{"compound": "CaMoMnP2", "space_group": "I-4m2", "system": "on the lattice of CaCrMnP2", "method": "PBEsol+DMFT", "calculated E_gap [eV]": 0.00}
{"compound": "MoCo7", "space_group": "P-6m2", "method": "r2SCAN meta-GGA", "remark": "doubtful", "mean atomic volume [Å³ per atom]": 11.1}
{"compound": "Hf2Ir2CoNiAl2", "space_group": "P-4m2", "system": "-1% uniaxial strain along [100]", "method": "r2SCAN meta-GGA", "calculated E_gap [eV]": 0.00}
{"compound": "Zr3S2Te2Se2", "space_group": "P1", "system": "P1 order with 60% unlike pairs", "method": "DFT-LDA", "remark": "doubtful: it includes the strain energy of another functional's geometry", "relative energy vs. the P1 ordering with 67% heteroatomic pairs [meV atom⁻¹]": 0.750}
{"compound": "Ti3TaNb2GeSi2", "space_group": "Imm2", "method": "PET-OMAD-S (machine-learned potential)", "G_VRH [GPa]": 77.30, "VRH Young's modulus [GPa]": 200.3, "frequency of the highest optical mode at Γ in the computed cell [cm⁻¹]": 411.0, "energy difference ΔE with respect to the Amm2 ordered configuration [meV atom⁻¹]": 0.280, "isotropic Poisson ratio (VRH)": 0.296, "longitudinal sound velocity vl (polycrystalline) [km s⁻¹]": 5.961}
{"compound": "Sn5SiN8", "space_group": "R-3m", "method": "AM05", "reciprocal of the direction-averaged inverse hole effective mass [m_0]": 0.783}
{"compound": "SrTa2O6", "space_group": "P4/mmm", "system": "-1% biaxial strain in the (001) plane", "experiment": "unstrained SrTa2O6 (Pnma): volume = 13.12 Å³/atom (diffraction)", "method": "HSE06 hybrid DFT", "mean atomic volume [Å³ per atom]": 13.5}
{"compound": "Sc2ZrTaN4", "space_group": "P2/m", "system": "+1.5% uniaxial strain along [001]", "method": "r2SCAN meta-GGA", "mean atomic volume [Å³ per atom]": 11.4}
{"compound": "wurtzite GaAs", "system": "+3% biaxial strain in the (11-20) plane, other dimensions held", "method": "DFT (PBEsol)", "E_strained − E_unstrained [meV atom⁻¹]": 19.49, "half-trace of the in-plane stress tensor (compression negative) [GPa]": 4.415}
{"compound": "Ta2NbPO10", "space_group": "Cm", "method": "PET-OMat-S (machine-learned potential)", "remark": "without LO-TO splitting", "highest phonon wavenumber at q = 0 (without LO–TO splitting) [cm⁻¹]": 992}
{"compound": "SrN6", "space_group": "P21/m", "experiment": "SrN6 (Fddd): bulk modulus = 49.1 GPa", "method": "DFT (PBEsol)", "bulk modulus [GPa]": 45}
{"compound": "CH4", "space_group": "I-43m", "system": "at 1.5 GPa", "method": "rVV10", "frequency of the lowest Γ-point optical mode (negative values denote imaginary frequencies) [cm⁻¹]": 215.4}
{"compound": "SnSiO4", "space_group": "Cmmm", "method": "DFT-LDA", "elastic Debye temperature θD [K]": 734.5}
{"compound": "chalcopyrite AgInTe2", "system": "+1% biaxial strain in the (100) plane, other dimensions held", "method": "DFT (PBEsol)", "E_strained − E_unstrained [meV atom⁻¹]": 1.880, "half-trace of the in-plane stress tensor (compression negative) [GPa]": 0.903}
{"compound": "InGaAsSb", "space_group": "P4/mmm", "system": "at 1 GPa", "method": "HSE06 hybrid DFT", "mean atomic volume [Å³ per atom]": 23.1}
{"compound": "MgMn2Hg2Te5", "space_group": "Cm", "method": "r2SCAN meta-GGA", "reciprocal of the direction-averaged inverse hole effective mass [m_0]": 0.182, "largest local spin magnetic moment μ_spin [Bohr magnetons]": 4.415}